compound, space group, case, measured, functional, remark, result
orthorhombic As5P, "Aem2, #39", "Te-on-P substitution (Te_P), 1 in 6", -, rev-vdW-DF2, -, energy of substitution 0.27 eV
rhombohedral Zr3TaC2N2(11-20) surface, "R-3m, #166", 6.4 Å film, -, HSE06, -, computed energy band gap 0.00 eV
triclinic ZnN6 (zinc nitride), "P1, #1", "C-on-N substitution (C_N) (site 5 of 8), 1 in 24", -, r2SCAN, -, energy of substitution 2.01 eV
tetragonal Fe4CoSi (iron cobalt silicide), "P4/mmm, #123", "(110) surface, 7.9 Å film", -, N12, -, net spin moment 1.77 Bohr magnetons per atom
Ba8Sr6Ir, R-3, "La substituting for Ba (12-fold site), 1 in 16", -, AM05, doubtful: it includes the strain energy of another functional's geometry, energy of substitution 0.94 eV
AmOBr, -, "Y-on-Am substitution (Y_Am) in a sheet, 25% Y", -, PBEsol, -, z_max − z_min of the atomic positions 5.616 Å; mean distance between the dopant and its 4 nearest neighbours 2.217 Å; relative change in area per atom -0.402 %
CsCl-type PdCu, -, -, -, r2SCAN, -, electronic DOS in a window of about ±0.4 eV centered on the Fermi energy 0.985 states/eV per atom
tetragonal Cs5AgBr4 (cesium silver bromide), "I4/mmm, #139", "(110) surface, 14.5 Å film", -, r2SCAN, -, computed Eg (direct) 2.119 eV
MnPd4Al5, P4/mmm, -, -, PET-OMat-S (machine-learned potential), -, heat of formation -0.74 eV/atom
Y2Ni4GeSb3, P-4m2, "Sn substituting for Sb (4-fold site), 1 in 12", -, PET-MAD-S 1.6 (machine-learned potential), -, energy of substitution 0.04 eV
MgAl2O4, Cmcm, -, -, HSE06, -, computed width of the largest electronic gap close to EF 7.176 eV; computed energy gap between occupied and unoccupied states 7.176 eV
Ca4GaSb, P4/mmm, "neutral Sb vacancy, 24-atom cell, from the pure elements", -, SG4, doubtful: it includes the strain energy of another functional's geometry, defect formation enthalpy ΔHf 3.28 eV
hexagonal ZrMo2N3 (zirconium molybdenum nitride), "P63/mcm, #193", -, -, r²SCAN+SOC, -, electronic DOS in a window of about ±0.4 eV centered on the Fermi energy 0.461 states/eV per atom
BaPt2Ga2, -, "(100) film, about 9 Å thick", -, r2SCAN, -, electronic DOS in a window of about ±0.2 eV centered on the Fermi energy 0.434 states/eV per atom
IrRh4Al5, P4/mmm, "neutral H interstitial, 40-atom cell", -, r2SCAN, -, electronic DOS in a window of about ±0.4 eV centered on the Fermi energy 0.329 states/eV per atom
MgPtSn, F-43m, "neutral Mg vacancy, 24-atom cell, from the pure elements", -, r2SCAN, -, defect formation enthalpy ΔHf 2.39 eV
1T-TiTe2, "P-3m1, #164", -, volume = 26.76 Å³/atom (diffraction), r²SCAN+D3(BJ), -, atomic volume 27.0 A^3/atom
L21 TaCo2Ga, -, "Nb-on-Ta substitution (Nb_Ta), 1 in 8", -, PBEsol, doubtful: the smearing may have much effect on the result, total spin magnetic moment of the cell 15.6 μB; max. atomic spin moment ms 0.998 μB
Ga5PAs3Sb, R3m, "(11-20) surface, 6.1 Å film", -, GAM, -, valence band maximum below the vacuum level 4.95 eV
TiPd14Sn, P4/mmm, "neutral Pd vacancy (site 2 of 5), 32-atom cell", -, r2SCAN, -, average displacement of first-nearest-neighbor atoms away from the defect site -0.019 Å; largest displacement magnitude among host-lattice atoms 0.031 Å
orthorhombic PuPt2Si2 (plutonium platinum silicide), "Cmme, #67", "Sb-on-Si substitution (Sb_Si) (4-fold site), 1 in 12", -, r2SCAN, not the ground state; doubtful: the result may have an error that comes from the set-up or the analysis, max. atomic spin moment ms 4.986 μB
cubic ZrRhAs (zirconium rhodium arsenide), "F-43m, #216", "neutral interstitial Rh (Rh_i), 24-atom cell, from the pure elements", -, AM05, doubtful: it includes the strain energy of another functional's geometry, defect formation enthalpy ΔHf 1.81 eV
orthorhombic HfSnSi2O8, "Cmmm, #65", "neutral antisite Hf on the Si sublattice (Hf_Si), 24-atom cell, from the pure elements", -, TPSS, doubtful: it includes the strain energy of another functional's geometry, defect formation enthalpy ΔHf -1.78 eV
orthorhombic LaCuIn2 intermetallic, "Cmcm, #63", "(001) surface, 10.9 Å film", -, PBEsol, -, electronic DOS in a window of about ±0.2 eV centered on the Fermi energy 0.699 states/eV per atom
monoclinic V2Sn2S5Se3, "Pm, #6", -, -, rVV10, -, electronic DOS in a window of about ±0.4 eV centered on the Fermi energy 0.543 states/eV per atom; spin polarization ratio near the Fermi energy 43.91 %; max. atomic spin moment ms 0.877 μB
rhombohedral Y3Ag2Al7 intermetallic, "R-3m, #166", -, -, LDA, -, electronic DOS in a window of about ±0.4 eV centered on the Fermi energy 0.378 states/eV per atom
cubic Cs2GeBr6, "Fm-3m, #225", -, -, PBEsol, -, computed energy band gap 0.78 eV
GaAl4PSb4, Imm2, "(100) surface, 4.3 Å film", -, PBEsol, -, valence band maximum below the vacuum level 5.28 eV
tetragonal ScIrAu2 intermetallic, "P4/mmm, #123", "Hf-on-Sc substitution (Hf_Sc), 1 in 8", -, LDA, -, electronic DOS in a window of about ±0.4 eV centered on the Fermi energy 0.215 states/eV per atom
tetragonal CsSrCl3, -, -, -, PBEsol, -, heat of formation -2.36 eV/atom
Zr5Ti2N7, R-3m, -, -, r2SCAN, -, electronic DOS in a window of about ±0.4 eV centered on the Fermi energy 0.349 states/eV per atom
tetragonal AlHfNbO6 (aluminum hafnium niobium oxide), "P42nm, #102", "(100) surface, 7.0 Å film", -, HSE06, -, valence band maximum below the vacuum level 8.53 eV